{"formula": "WNb", "sg": "Cmmm", "xc": "vdW-DF-cx", "density of states within about 0.2 eV of the Fermi level [states/eV per atom]": 0.603, "mean Fermi velocity [10⁵ m/s]": 7.775, "energy relative to the Cmme structure [meV/atom]": -15.52}
{"formula": "SnPt2S2Se4", "sg": "P3m1", "xc": "r2SCAN+D3(BJ)", "density [g/cm³]": 7.516, "mean distance to the nearest neighbour [Å]": 2.526, "lattice constant a [Å]": 3.700, "lattice constant c [Å]": 16.57, "mean distance from the Sn site to its 6 nearest neighbours [Å]": 2.632}
{"formula": "Ni8N", "sg": "Fm-3m", "case": "+1.5% uniaxial strain along [001]", "xc": "LDA", "density of states within about 0.2 eV of the Fermi level [states/eV per atom]": 1.427, "spin polarisation near the Fermi level [%]": -36.94, "largest spin moment on one atom [μB]": 0.568}
{"formula": "Sr4Au4AsPBi2", "sg": "P3m1", "xc": "r²SCAN", "density [g/cm³]": 8.462, "mean distance to the nearest neighbour [Å]": 2.919, "lattice constant a [Å]": 4.663, "lattice constant c [Å]": 17.32, "mean distance from the Au site to its 3 nearest neighbours [Å]": 2.697}
{"formula": "Co2Nb3Ge4", "sg": "C2/m", "xc": "PBEsol", "volume [Å³/atom]": 15}
{"formula": "LaCdPSe", "sg": "R-3m", "case": "on the lattice of LaCdPS", "xc": "r²SCAN", "bulk modulus [GPa]": 73}
{"formula": "SrPb2Te3", "sg": "Immm", "xc": "PBEsol", "calculated band gap [eV]": 1.2}
{"formula": "Ba3MnSb2O6", "sg": "P-3m1", "xc": "PBEsol", "net moment [μB/atom]": 0.4}
{"formula": "TaWNi12Ga2", "sg": "I4/mmm", "xc": "PBEsol", "energy of formation [eV/atom]": -0.3}
{"formula": "C8H10N2O3", "sg": "Cc", "case": "at 2 GPa", "xc": "PET-OMat-S+D3(BJ) (machine-learned potential)", "lowest optical phonon at the zone centre (negative if imaginary) [cm⁻¹]": -188.0}
{"formula": "WMo2TaO8", "sg": "P2/m", "xc": "PET-MAD-S 1.6 (machine-learned potential)", "shear modulus (Hill average) [GPa]": 118.0, "Young's modulus (Hill average) [GPa]": 308.4, "Poisson's ratio (Hill average)": 0.307, "longitudinal speed of sound in a polycrystal [km/s]": 7.073, "transverse speed of sound in a polycrystal [km/s]": 3.736, "elastic Debye temperature [K]": 555.6}
{"formula": "Cu2SiSe3", "sg": "Cmc2_1", "xc": "SCAN", "calculated band gap [eV]": 0.9}
{"formula": "AuAgSn4", "sg": "R-3m", "xc": "PBEsol", "density of states within about 0.4 eV of the Fermi level [states/eV per atom]": 0.440}
{"formula": "BaAg2SiS3Se", "sg": "Cm", "xc": "HSE06", "calculated band gap [eV]": 1.8}
{"formula": "Pb5CdSn2Te8", "sg": "Cm", "xc": "r²SCAN", "calculated band gap [eV]": 0.6}
{"formula": "TlRbSn2O3", "sg": "R-3m", "xc": "HSE06", "density [g/cm³]": 5.924, "mean distance to the nearest neighbour [Å]": 2.335, "lattice constant a [Å]": 6.085, "lattice constant c [Å]": 15.09, "mean distance from the Tl site to its 6 nearest neighbours [Å]": 3.067}
{"formula": "IrIn4", "sg": "Im-3m", "xc": "TPSS", "remark": "doubtful", "density of states within about 0.2 eV of the Fermi level [states/eV per atom]": 0.833}
{"formula": "CsRbAgBi", "sg": "Amm2", "xc": "PBEsol", "hole mass (harmonic mean over directions) [m_e]": 3.339, "shear modulus (Hill average) [GPa]": 5.51, "Young's modulus (Hill average) [GPa]": 14.66, "energy relative to the P21/m structure [meV/atom]": 7.16, "Poisson's ratio (Hill average)": 0.329}
{"formula": "Ag8Ni", "sg": "I4/mmm", "xc": "r²SCAN", "density of states within about 0.2 eV of the Fermi level [states/eV per atom]": 0.316, "shear modulus (Hill average) [GPa]": 33.08, "Young's modulus (Hill average) [GPa]": 90.33, "elastic constant C11 [GPa]": 160.4, "elastic constant C12 [GPa]": 70.78, "elastic constant C13 [GPa]": 102.2}
{"formula": "In3AlN3P", "sg": "P3m1", "xc": "rMS-RPBEl", "remark": "doubtful: it includes the strain energy of another functional's geometry", "energy of formation [eV/atom]": 0.0}
{"formula": "LaRu2FeO6", "sg": "R3", "case": "-2.4% biaxial strain in the (0001) plane", "xc": "r²SCAN", "net moment [μB/atom]": 0.7}
{"formula": "Pd2GeSi", "sg": "Pmc21", "xc": "PBEsol", "energy of formation [eV/atom]": -0.6}
{"formula": "C2N2Te2Se", "sg": "Pnma", "case": "at 1 GPa", "xc": "r2SCAN+D4+SOC", "hole mass (harmonic mean over directions) [m_e]": 0.666}
{"formula": "C18H12F4", "sg": "P-1", "case": "+1% uniaxial strain along [010]", "xc": "r2SCAN+D3(BJ)", "calculated band gap [eV]": 1.6}
{"formula": "luzonite (Cu3AsS4)", "case": "at 4.5 GPa", "xc": "r²SCAN", "change in volume [%]": -4.745}
{"formula": "TiReS4", "sg": "P-3m1", "case": "at 1 GPa", "xc": "LDA", "net moment [μB/atom]": 0.0}
{"formula": "V10Si6C", "sg": "P-31m", "case": "on the lattice of Mo10Si6C", "xc": "r²SCAN", "mean distance to the nearest neighbour [Å]": 2.356, "mean distance from the V site to its first shell of neighbours [Å]": 2.483}
{"formula": "VMn2Ge", "sg": "P4/mmm", "case": "-2.4% biaxial strain in the (100) plane", "xc": "AM05", "density of states within about 0.2 eV of the Fermi level [states/eV per atom]": 0.806, "mean Fermi velocity [10⁵ m/s]": 2.367, "spin polarisation near the Fermi level [%]": -56.36, "largest spin moment on one atom [μB]": 0.574}
{"formula": "CoPS3", "sg": "C2/m", "experiment": "a = 5.897, b = 10.216, c = 6.664 Å (monoclinic layered, single crystal, 250 K, single-crystal neutron diffraction, on the paper's own axes)", "xc": "r2SCAN+rVV10", "lattice constant a [Å]": 5.732, "lattice constant b [Å]": 9.922, "lattice constant c [Å]": 6.408, "density [g/cm³]": 3.551, "β of the conventional cell [°]": 107.2}
{"formula": "EuHgPb", "sg": "P6_3mc", "xc": "LDA", "net moment [μB/atom]": 2.3}
{"formula": "HfNb3Co8Cu4", "sg": "Pm-3m", "xc": "SevenNet-l3i5 (machine-learned potential)", "bulk modulus [GPa]": 213}
{"formula": "NaMnAsO4", "sg": "I-4", "xc": "PBEsol", "elastic constant C44 [GPa]": 20.99, "largest spin moment on one atom [μB]": 4.325, "Poisson's ratio (Hill average)": 0.319}